Formula, Symmetry, Case, experiment, Functional, Remark, Result
Al₅P₃As₂, R3m, -, -, HSE06@PBE, -, computed largest Eg near the Fermi energy 2.043 eV; computed gap between the highest occupied and lowest unoccupied levels 2.043 eV
Na2Te, Pnma, -, -, PBE0, -, computed largest Eg near the Fermi energy 3.002 eV; computed gap between the highest occupied and lowest unoccupied levels 3.002 eV
CaGa4O7, C2/c, "neutral Ga vacancy (site 2 of 2), 24-atom cell", -, HSE06@PBE, doubtful, computed largest Eg near the Fermi energy 2.052 eV
gallium aluminum nitride GaAlN₂, P3m1, "neutral Ga vacancy (VGa), 36-site supercell", -, revPBE+D3, doubtful, computed largest Eg near the Fermi energy 2.426 eV
aluminum phosphide, Imm2, "neutral O in an interstitial position (Oᵢ), 32-atom supercell at -1% (110) epitaxial strain", "undoped AlP (zincblende, F-43m): band gap 2.42 eV (300 K, indirect)", HSE06@PBE, -, computed largest Eg near the Fermi energy 2.064 eV; computed gap between the highest occupied and lowest unoccupied levels 2.064 eV
Ga₃Al₂PAs₄, Cm, -, -, r2SCAN, -, computed largest Eg near the Fermi energy 1.486 eV; computed gap between the highest occupied and lowest unoccupied levels 1.486 eV
gallium aluminum arsenide GaAl₂As₃, Cm, "neutral As vacancy (VAs) (site 1 of 6), 36-site supercell", -, r2SCAN, "doubtful: the moment doesn't fit the electron count, so bands are partly filled on this k-mesh", computed largest Eg near the Fermi energy 0.715 eV; computed gap between the highest occupied and lowest unoccupied levels 0.000 eV
β-H₂CdO₂, -, "neutral O vacancy (VO), (0001) biaxial strain ε = +1% (indexed on the ordered crystal's axes), 45 atoms per cell", "H2CdO2 (P-3m1): band gap 4.45 eV (nanostructure, 40 nm, optical absorption)", HSE06@PBE, -, computed largest Eg near the Fermi energy 3.414 eV; computed gap between the highest occupied and lowest unoccupied levels 3.414 eV
C, R-3m, "P substituting for C, under +0.5% of biaxial strain in the (111) plane, 1.85% P", "undoped C (diamond): band gap 5.5 eV (indirect, CVD diamond, EELS)", PBEsol, -, computed largest Eg near the Fermi energy 3.612 eV; computed gap between the highest occupied and lowest unoccupied levels 0.000 eV
cubic perovskite potassium nickel trifluoride, -, -, "band gap 6.2 eV (cubic perovskite, approximate value)", PBEsol, -, computed largest Eg near the Fermi energy 1.176 eV; computed gap between the highest occupied and lowest unoccupied levels 1.176 eV
Cd₄SnSiO₈, F4̄3m, "In dopant on a Cd site (InCd), dopant: In, 12.5%", -, SCAN, -, computed largest Eg near the Fermi energy 0.641 eV; computed gap between the highest occupied and lowest unoccupied levels 0.000 eV
lithium calcium gallium arsenide LiCa₄GaAs₄, Cm, "neutral Li self-interstitial (Liᵢ), 30-site supercell", -, r2SCAN+D3(BJ), -, computed largest Eg near the Fermi energy 0.471 eV; computed gap between the highest occupied and lowest unoccupied levels 0.000 eV
Ge₇Si₅, R3, "P dopant on a Si site (PSi) (site 1 of 5), 1 out of 10", -, r2SCAN, -, computed largest Eg near the Fermi energy 0.350 eV; computed gap between the highest occupied and lowest unoccupied levels 0.000 eV
GaAlB2N4, P3m1, "neutral B-on-Ga antisite, 32-atom cell", -, PBE, -, computed largest Eg near the Fermi energy 3.637 eV; computed gap between the highest occupied and lowest unoccupied levels 3.637 eV
GeSi₂C₃, P3m1, "neutral Ge vacancy (VGe), 24-site supercell", -, LDA, "doubtful: the moment doesn't fit the electron count, so bands are partly filled on this k-mesh", computed largest Eg near the Fermi energy 0.460 eV; computed gap between the highest occupied and lowest unoccupied levels 0.000 eV
copper gallium oxide, Pna2₁, -, "band gap 1.47 eV (powder, diffuse reflectance absorption edge)", HSE06, -, computed largest Eg near the Fermi energy 1.304 eV; computed gap between the highest occupied and lowest unoccupied levels 1.304 eV
Bi5SbTe9, -, "neutral Te vacancy (site 5 of 9) in a sheet, 30-atom cell", -, LAK, -, computed largest Eg near the Fermi energy 0.833 eV; computed gap between the highest occupied and lowest unoccupied levels 0.833 eV
scandium tin oxide Sc₄SnO₈, C2/m, "neutral O vacancy (VO) (next to 1 Sc and 2 Sn), 26-site supercell", -, PBEsol, -, computed largest Eg near the Fermi energy 1.663 eV; computed gap between the highest occupied and lowest unoccupied levels 1.663 eV
cuprite (copper(I) oxide), -, "N dopant on an O site (NO), dopant: N, 25%", "undoped Cu2O (cuprite, Pn-3m): band gap 2.1 eV", PBE+D3(BJ), -, computed largest Eg near the Fermi energy 0.787 eV; computed gap between the highest occupied and lowest unoccupied levels 0.000 eV
O3-LCO, -, -, -, PBE0, -, computed largest Eg near the Fermi energy 5.099 eV; computed gap between the highest occupied and lowest unoccupied levels 5.099 eV
cristobalite-type boron phosphate, I4̄, "Sn dopant on a P site (SnP), 1 out of 5", -, SCAN, -, computed largest Eg near the Fermi energy 4.953 eV; computed gap between the highest occupied and lowest unoccupied levels 0.000 eV
beryllium bromide, C2/c, "Sb dopant on a Be site (SbBe), 1 out of 10", -, HSE06@PBE, -, computed largest Eg near the Fermi energy 2.007 eV; computed gap between the highest occupied and lowest unoccupied levels 1.753 eV; net spin magnetic moment per cell 1 μ_B; max. atomic spin moment ms 0.313 μ_B
rock-salt magnesium sulfide, -, -, -, HSE06@PBE, -, computed largest Eg near the Fermi energy 3.851 eV; computed gap between the highest occupied and lowest unoccupied levels 3.851 eV
hexagonal Na3Sb, P63/mmc, "Zn substituting for Na (11-fold site), 1 in 18", "Na3Sb (hexagonal, P63/mmc): band gap 1.1 eV (n-type photocathode)", PW91, doubtful, computed largest Eg near the Fermi energy 0.351 eV